Computed values

Cu2CdGeTe4 [P1] / hybrid DFT (HSE06) / calculated band-gap energy: 0.00 eV
Ag2CdSiSe2Te2 [Cm] / PET-OMat-S (machine-learned potential) / transverse wave speed c_T in a polycrystalline solid: 1.626 km/s / θ_D from elastic constants: 176.4 K
CrZn [P4/nmm], spins up-up-down-down / DFT (PBEsol) / magnetic moment per atom: 0.00 μB/atom
tetragonal AlAuGeSe4 [I-4, tetragonal] / mBEEF / volume: 25.3 Å3/atom
orthorhombic CoGeO3 [Cmcm, orthorhombic], using the MnGeO3 cell parameters / DFT (PBEsol) / density of states N(E) averaged over approximately E_F ± 0.2 eV: 0.339 states/eV per atom / spin polarization ratio near the Fermi energy: -99.94 % / maximum site-projected spin moment: 2.542 Bohr magnetons; vs experiment: unstrained CoGeO3 (C2/c): ordered moment 2.86 μB (single crystal, for Co, 3 K, single-crystal neutron diffraction)
rhombohedral GaTlF6 [R-3, rhombohedral] / DFT (PBEsol) / calculated band-gap energy: 2.86 eV
CuAu-ordered GaP0.5As0.5 [P-4m2, tetragonal] / DFT (PBEsol) / volume: 21.3 Å3/atom
SrCaTi2O6 [I-42m] / DFT (r2SCAN) (remark: doubtful) / electron effective mass m*: 0.84 m0
trigonal WMnPbO6 [P312, trigonal] / LAK / maximum site-projected spin moment: 2.898 Bohr magnetons
KH2PO3S [Cm], +3% biaxial strain in the (001) plane, other dimensions held / DFT (PBEsol) (remark: doubtful) / hole eff. mass (directional harmonic avg.): 7.660 m0
hexagonal Ti3N [P6322, hexagonal] / MACE-MPA-0 (machine-learned potential) (remark: without LO-TO splitting) / highest phonon wavenumber at q = 0 (without LO–TO splitting): 517 cm⁻¹
cubic CuMg2 [Fm-3m, cubic] / DFT (PBEsol) / volume: 20.0 Å3/atom; vs experiment: CuMg2 (Fddd): volume 18.22 Å³/atom (diffraction)